DFT results

LaPtRhGe2 (P4/nmm), (100) surface, 4.3 Å film
functional: PBEsol+DMFT
computed band gap: 0.0 eV

N2OTaY (Pmc21), (1 1 0) slab, 6.3 Å film
functional: optB86b-vdW
computed band gap: 2.2 eV
experiment: bulk N2OTaY (alloy, Pnma): band gap 2.1 eV (diffuse reflectance)

FeLiNbSn (F-43m)
functional: HISS
computed band gap: 1.4 eV

PtPd4 (I4/m), (110) surface, 8.7 Å film
functional: HSE
computed band gap: 0.0 eV